Computed values

huanzalaite (MgWO4) by hybrid DFT (HSE06) → volume 11 A^3/atom; vs experiment: volume 11.00 Å³/atom (diffraction)
PdCu4 [I4/m], under uniaxial strain of +0.75% in the [001] direction by MEAM (force field) → volume 12 A^3/atom; vs experiment: unstrained PdCu4 (P42/m): volume 12.44 Å³/atom (diffraction)
zinc blende ZnS [F-43m] by vdW-DF-C09 → volume 20 A^3/atom; vs experiment: volume 19.78 Å³/atom (diffraction)
ZrZn5 [P2/m] by hybrid DFT (HSE06) → volume 16 A^3/atom
Nb5Ta2 [R-3m] by TM → volume 18 A^3/atom
CuSbTe [Pnma] by PET-OMAD-S (machine-learned potential) → volume 28 A^3/atom
CdCoNiPb [F-43m] by DFT (LDA) (remark: doubtful) → volume 15 A^3/atom
ordered SiTe1.5S0.5 [C2] by DFT (LDA) → volume 28 A^3/atom